Computed values

[DFT-r2SCAN] LaCo2 (Fd-3m), Ni substituting for Co, 1 in 16: largest local spin magnetic moment μ_spin = 1.020 μ_B
[r2SCAN-L] LuF3 (Pm-3m), Hf at the Lu position (HfLu), 1-in-8 replacement: largest local spin magnetic moment μ_spin = 0.567 μ_B
[DFT-r2SCAN] scheelite-type YVO4, neutral O-site vacancy (v_{O}), 24-atom supercell (remark: doubtful: differences from other cells or methods may come from unequal k-meshes, smearings or other settings): largest local spin magnetic moment μ_spin = 1.223 μ_B
[TPSS] SrLa2RuO6 (R-3): largest local spin magnetic moment μ_spin = 1.484 μ_B
[DFT-r2SCAN] La2MoO5 (I4/m), Nb at the Mo position (NbMo), 1-in-4 replacement: largest local spin magnetic moment μ_spin = 0.370 μ_B
[DFT-r2SCAN] wolframite-type NiWO4 (remark: not the ground state): largest local spin magnetic moment μ_spin = 1.677 μ_B [expt.: ordered moment = 2.25 μB (for Ni, by neutron diffraction, on a single crystal)]
[rVV10] Ba2NiF6, slab model of the (0001) surface, film thickness ~9 Å, plane indexed on the ordered lattice, Sr replacing the outermost Ba atoms: largest local spin magnetic moment μ_spin = 1.657 μ_B
[DFT-r2SCAN] (001) LiCrGe2O6 surface (C2/c), 10.2 Å slab: largest local spin magnetic moment μ_spin = 2.501 μ_B
[DFT-r2SCAN] (010) HNiOCl surface (R3m), 6.5 Å slab (remark: doubtful: the result may have an error that comes from the set-up or the analysis): largest local spin magnetic moment μ_spin = 1.656 μ_B
[EV93] TlCrOsO6 (P312): largest local spin magnetic moment μ_spin = 2.112 μ_B
[r2SCAN+rVV10] CsCo3O6 (C2/m), (010) surface, 8.4 Å film: largest local spin magnetic moment μ_spin = 2.056 μ_B
[rVV10] SrBi2O4 (C2/m), Zr at the Bi position (ZrBi) (site 2 of 2), 1-in-8 replacement (remark: doubtful: differences from other cells or methods may come from unequal k-meshes, smearings or other settings): largest local spin magnetic moment μ_spin = 0.114 μ_B